| crystal | symmetry | case | functional | remark | result | observed |
|---|---|---|---|---|---|---|
| NiCuAg3 | Cm | at 16 GPa | PBEsol | - | lowest zone-centre optic mode frequency (negative when imaginary) 132.2 cm⁻¹ | - |
| Ge1 Si9 | R3m | - | PET-OMat-S (machine-learned potential) | - | volume per atom 20.7 Å³ per atom | - |
| Te2 Ti1 | P63/mmc | - | HSE12 | - | calculated band gap E_g 0.00 eV | Te2 Ti1 (P-3m1): band gap 0 eV (metallic, no gap) |
| Co3 Ir1 Nb2 | R-3m | on the lattice of Zr2IrCo3 | HSE06 | - | near-Fermi-level density of states (DOS, window half-width ≈ 0.2 eV) 0.392 states/eV per atom; spin polarization near the Fermi level 2.97 %; max. atomic spin moment m_s 2.008 Bohr magnetons | - |
| Ba2 Co1 Ga1 | R3m | - | PBEsol+DMFT | - | long-time d-shell moment in the paramagnet (maximum over sites) 0.366 Bohr magnetons; maximum equal-time d-shell moment 1.449 Bohr magnetons; quasi-particle mass in units of the bare band mass 1.272 | - |
| cubic CaGeO3 perovskite | Pm-3m | - | LDA | - | lowest zone-centre optic mode frequency (negative when imaginary) 109.6 cm⁻¹ | - |
| Ag1 O3 Ta1 | C2/m | -1.6% biaxial strain in the (010) plane | PBEsol | - | calculated E_g (direct) 1.915 eV | - |
| Mg1 S3 Se3 Zn5 | P3m1 | - | PET-OMat-S (machine-learned potential) | - | lowest zone-centre optic mode frequency (negative when imaginary) 32.99 cm⁻¹; κ_l,avg (300 K) 9.312 W m⁻¹ K⁻¹; lattice thermal conductivity κ_⊥ (normal to c) at 300 K 10.14 W m⁻¹ K⁻¹; lattice contribution to the c-axis thermal conductivity at 300 K 7.647 W m⁻¹ K⁻¹; isotopically pure lattice thermal conductivity κ_pure at 300 K, averaged over x, y and z 9.617 W m⁻¹ K⁻¹ | - |
| Cd1 Se1 Te4 Zn4 | R3m | - | LDA | - | formation energy -0.27 eV atom⁻¹ | - |
| Cs1 La1 O2 | R-3m | - | PBEsol | - | static dielectric constant ε_0 24.1 | - |
| Al1 Hg1 Zn1 | P4/nmm | - | LDA | - | calculated band gap E_g 0.00 eV | - |
| Mg1 Pt2 Sn1 Sr1 | I-4m2 | - | LDA | - | near-Fermi-level density of states (DOS, window half-width ≈ 0.2 eV) 0.433 states/eV per atom | - |
| La1 O6 Pb1 Sr1 Ta1 | Cm | on the lattice of BaSrLaTaO6 | HSE06 | without LO-TO splitting | ω_max(Γ) 768 cm⁻¹ | - |
| Ga1 Ru1 Sc1 | P-62m | - | MS0 | - | formation energy -0.68 eV atom⁻¹ | - |
| Al3 N2 P1 | I-4m2 | - | LDA | - | volume per atom 12.8 Å³ per atom | - |
| tetragonal PbTiO3 | P4mm | +2.25% shear strain between [001] and [100] | r²SCAN | - | lowest zone-centre optic mode frequency (negative when imaginary) 99.42 cm⁻¹; relative permittivity ε_r (electronic contribution, averaged over directions) 5.934; directionally averaged long-wavelength refractive index 2.436 | unstrained PbTiO3 (P4mm): electronic permittivity 6.25, refractive index 2.668 (ceramic, at 633 nm, 300 K, ellipsometry) |
| C3 Nb1 Si1 Ta1 | P3m1 | - | HSE06 | - | lowest zone-centre optic mode frequency (negative when imaginary) 78.71 cm⁻¹ | - |
| In2B3Sb5 | R3m | - | PBEsol | - | calculated density 6.254 g/cc; average nearest-neighbor distance ⟨d_NN⟩ 2.384 Å; lattice parameter a 3.553 Å; c 63.44 Å; average B-site bond length (4 nearest neighbors) 2.221 Å | - |
| Ca2 Cl3 O2 | C2/m | -2% uniaxial strain along [100] | MACE-MPA-0 (machine-learned potential) | doubtful: it relaxed to a cell whose proportions differ from the given one's by over 8% | volume per atom 22.3 Å³ per atom | - |
| CaPtN | P42/mmc | +1.5% biaxial strain in the (110) plane | mTASK | - | near-Fermi-level density of states (DOS, window half-width ≈ 0.2 eV) 0.254 states/eV per atom | - |
| S1 Tl2 | P-3m1 | - | optB86b-vdW | doubtful: it relaxed to a cell whose proportions differ from the given one's by over 8% | volume per atom 30.4 Å³ per atom | volume 28.71 Å³/atom (diffraction) |
| Ac4Se3SCl4 | P-43m | - | PBEsol | - | relative permittivity ε_r (electronic contribution, averaged over directions) 5.092; directionally averaged long-wavelength refractive index 2.256; n_e − n_o 0.000 | - |
| Ir3 Nb1 | Pm-3m | +2.25% biaxial strain in the (001) plane, other dimensions held | SevenNet-l3i5 (machine-learned potential) | - | E(ε) − E(0) 29.87 meV atom⁻¹; direction-averaged in-plane stress σ_ip (positive for tension) 13.18 GPa | - |
| 6H-SiC | P63mc | +2.4% biaxial strain in the (0001) plane | DD-PBE0 | - | calculated E_g (direct) 4.049 eV | unstrained SiC (3C, F-43m): smallest direct gap 6.0 eV (298 K) |